Calculated properties

[HSE06] CaCd2P2 in P-3m1: computed minimum direct band gap = 1.65 eV; vs measured: band gap = 1.58 eV (powder, photoluminescence)